DFT results

Calculations on Sr2NiCuSb2 (P-6m2) (+1.2% biaxial strain in the (0001) plane) with DFT-PBEsol yield an atomic volume of 25.3 Å³/atom.
With optB86b-vdW+U, we obtain for BeZn₄S₄Se (Imm2) a calculated VBM–CBM gap of 2.38 eV.
Calculations on LaScGa₂ (Fm-3m) with PET-OMAD-S (machine-learned potential) yield a frequency of the lowest Γ-point optical mode (negative values denote imaginary frequencies) of 141.4 1/cm.
In the lab, YO2 (P21/c) shows a volume of 17.16 Å³/atom (diffraction). Calculations on YO₂ (Amm2) with DFT-PBEsol yield an atomic volume of 12.5 Å³/atom.
With DFT-HSE06, we obtain for VNi5 (F-43m) an incompressibility of 225 GPa.
With DFT-HSE06, we obtain for Ga₄P₂AsSb (P3m1) (-1% [1-100] uniaxial strain) a calculated lowest direct bandgap of 0.270 eV.
With DFT-r2SCAN, we obtain for SnPb₃C₂Ge₂ (Pmm2) (-0.8% isotropic strain within the (001) plane) a frequency of the lowest Γ-point optical mode (negative values denote imaginary frequencies) of 30.12 1/cm.
With SevenNet-l3i5 (machine-learned potential), we obtain for BaIrSiO₆ (P312) an atomic volume of 14.2 Å³/atom.